First-principles data

DFT-LDA predicts that rock-salt zirconium(III) nitride has a cell length a of 4.511 Å, a ρ of 7.616 g cm⁻³ and a mean NN distance of 2.255 Å. Measurements on it find a = 4.577 Å (fcc) and a density of 7.349 g/cm³ (NaCl type, X-ray density). PBE+U predicts that ScCrB2O6 (R-3) has a cell length a of 4.721 Å and a cell parameter along the c axis of 15.06 Å. DFT (PBEsol) gives TaNbO4 (I41md) a cell length a of 6.973 Å, a cell parameter along the c axis of 5.760 Å, a ρ of 8.012 g cm⁻³ and a mean NN distance of 2.010 Å. DFT (r2SCAN) predicts that AlIn₃N₇Sc₃ (No. 8) has a cell length a of 13.94 Å, a b lattice parameter of 3.197 Å, a cell parameter along the c axis of 7.817 Å, a ρ of 6.199 g cm⁻³, a mean NN distance of 2.202 Å and an angle between the a and c axes of the conventional cell of 111.7 °. DFT (PBEsol) gives L12 NbCo3 (Pm-3m) a cell length a of 3.584 Å, a ρ of 9.729 g cm⁻³ and a mean NN distance of 2.534 Å. DFT (r2SCAN) gives CrVO4-type O₄PV (No. 63) (under biaxial strain of -1.5% in the (001) plane) a cell length a of 5.146 Å, a b lattice parameter of 7.673 Å, a cell parameter along the c axis of 6.427 Å, a ρ of 3.819 g cm⁻³, a mean NN distance of 1.595 Å and a d_min(O–first shell) of 1.515 Å. When O4PV (Cmcm) is measured, a = 5.232, b = 7.774, c = 6.285 Å (diffraction, on the paper's own axes). DFT (PBE) gives O₇Sc₃Ta (No. 20) (under biaxial strain of -2% in the (001) plane) a cell length a of 7.158 Å, a b lattice parameter of 9.901 Å, a cell parameter along the c axis of 7.252 Å, a ρ of 5.529 g cm⁻³, a mean NN distance of 2.019 Å and a d_min(Ta–first shell) of 1.898 Å. DFT (PBE) predicts that Au₄Cu₃PdSn₄ (No. 12) has a cell length a of 5.875 Å, a b lattice parameter of 13.19 Å, a cell parameter along the c axis of 5.881 Å, a ρ of 11.39 g cm⁻³, a mean NN distance of 2.729 Å and an angle between the a and c axes of the conventional cell of 93.36 °. DFT (PBEsol) predicts that Ge₂SnTe₃ (No. 156) has a cell length a of 4.244 Å, a cell parameter along the c axis of 10.60 Å, a ρ of 6.495 g cm⁻³ and a mean NN distance of 2.913 Å. DFT (r2SCAN) predicts that Mo₂NbW₂ (No. 8) has a cell length a of 13.12 Å, a b lattice parameter of 4.508 Å, a cell parameter along the c axis of 2.762 Å, a ρ of 13.39 g cm⁻³, a mean NN distance of 2.729 Å and an angle between the a and c axes of the conventional cell of 98.02 °. DFT (r2SCAN) gives Al₂Ga₃InN₆ (No. 8) (under biaxial strain of -1% in the (001) plane) a cell length a of 16.64 Å, a b lattice parameter of 3.175 Å, a cell parameter along the c axis of 5.238 Å, a ρ of 5.544 g cm⁻³, a mean NN distance of 1.917 Å and a d_min(Ga–first shell) of 1.892 Å. DFT (PBEsol) gives GeRu₄Si₃ (No. 146) (under uniaxial strain of +1.5% in the [0001] direction) a cell length a of 6.634 Å, a cell parameter along the c axis of 8.379 Å, a ρ of 8.755 g cm⁻³, a mean NN distance of 2.397 Å, a d_min(Ge–first shell) of 2.445 Å and a longest center-to-vertex distance in the Ge coordination polyhedron of 2.953 Å.